According to DFT-LDA, MgLa2GeO6 (R-3) (+1% uniaxial strain along [11-20]) has an average volume per atom of 11.4 Å³ per atom. According to BEEF-vdW, HfSn2Te6 (P-3m1) (-1% biaxial strain in the (0001) plane) has an average volume per atom of 34.0 Å³ per atom. At the MS2 level, H5 In1 K2 (P4/mmm) shows an average volume per atom of 17.6 Å³ per atom. According to r²SCAN, Ag2 Au1 In2 Sb1 (R3̄m) has an average volume per atom of 23.7 Å³ per atom. According to GGA-PBEsol, Pd1 Si2 (Pnnm) has an average volume per atom of 15.5 Å³ per atom. According to HSE, C2 Ta1 Y1 (R3̄m) has an average volume per atom of 13.0 Å³ per atom. According to SevenNet-0+D3(BJ) (machine-learned potential), Hf3 S8 Zr1 (P2/m) has an average volume per atom of 21.7 Å³ per atom. According to r²SCAN, GaAl3P3As (Pm) has an average volume per atom of 21.1 Å³ per atom. According to GGA-PBEsol, Ge1 Ir6 Si1 (I4̄2m) has an average volume per atom of 13.9 Å³ per atom. Experiment gives unstrained Rb2ZrCl6 (Fm-3m) a volume of 29.29 Å³/atom (diffraction). According to PET-MAD-S 1.6+D3(BJ) (machine-learned potential), Rb2ZrCl6 (R-3) (+1.2% biaxial strain in the (11-20) plane) has an average volume per atom of 29.0 Å³ per atom. At the DFT-LDA level, Cu2TlAlSe2S2 (P1) shows an average volume per atom of 21.0 Å³ per atom. According to AM05, Sr2Ru4Si2AsP (Amm2) (-3% uniaxial strain along [010]) has an average volume per atom of 17.5 Å³ per atom. At the TM level, Ca2 Rh1 (I4/mmm) shows an average volume per atom of 26.1 Å³ per atom. At the GGA-PBEsol level, LiLuNiSn (F-43m) shows an average volume per atom of 16.2 Å³ per atom. At the GGA-PBEsol level, Al2 Cu1 Ga3 O8 (R3m) shows an average volume per atom of 9.9 Å³ per atom. At the PET-OMAD-S (machine-learned potential) level, Lu1 O4 Sb1 (P2/c) shows an average volume per atom of 12.7 Å³ per atom. At the HSE level, A15 Ta₃Ge shows an average volume per atom of 17.1 Å³ per atom. When unstrained In2Si2O7 (C2/m) is measured, the volume is 11.89 Å³/atom (300 K, diffraction). According to optB86b-vdW, thortveitite-type indium disilicate (ε_[001] = -2%, uniaxial) has an average volume per atom of 12.1 Å³ per atom. According to vdW-DF2, Al3 Rh1 S6 (R3̄) has an average volume per atom of 19.0 Å³ per atom. Experimentally, Cs2NaInF6 (Fm-3m) has a volume of 17.65 Å³/atom (diffraction). According to GGA-PBEsol, Cs2NaInF6 (Fm-3m) has an average volume per atom of 17.5 Å³ per atom. According to r²SCAN, MgPdO3 (P6322) has an average volume per atom of 11.1 Å³ per atom. As measured, unstrained GaTe (C2/m) has a volume of 29.94 Å³/atom (diffraction). At the r2SCAN+D3(BJ) level, α-gallium(II) telluride (ε_[010] = +3%, uniaxial) shows an average volume per atom of 30.8 Å³ per atom. At the r²SCAN level, Ga4 N5 Y1 (I4/m) shows an average volume per atom of 10.6 Å³ per atom. At the PBEsol+D3 level, CsRb2SbF6 (R3) shows an average volume per atom of 21.2 Å³ per atom. According to PET-MAD-S 1.6 (machine-learned potential), Mo2Si (I4/mmm) has an average volume per atom of 14.4 Å³ per atom. Experiment gives CoAsS (Pca21) a volume of 14.51 Å³/atom (diffraction). At the GGA-PBEsol level, cobalt arsenic sulfide (Pmn2₁) shows an average volume per atom of 14.3 Å³ per atom. At the r²SCAN level, Al3 As4 In3 P2 (P3m1) shows an average volume per atom of 24.7 Å³ per atom. At the vdW-DF level, silver tetrachlorogallate (I4̄) (remark: doubtful: it relaxed to a cell whose proportions differ from the given one's by over 8%) shows an average volume per atom of 30.4 Å³ per atom. At the r²SCAN level, Zr5Hg (P4/mmm) shows an average volume per atom of 22.7 Å³ per atom. At the PET-MAD-S 1.6 (machine-learned potential) level, In1 S1 Ti2 (R3m) shows an average volume per atom of 17.6 Å³ per atom. According to HSEsol+SOC, Pd2 Pt1 Ti1 (P4/mmm) has an average volume per atom of 14.4 Å³ per atom. Experimentally, unstrained In2O3 (R-3c) has a volume of 12.61 Å³/atom (diffraction). At the PBE0-1/3 level, indium sesquioxide (Pbcn) ((010) plane strained biaxially by -1.5%) shows an average volume per atom of 11.9 Å³ per atom.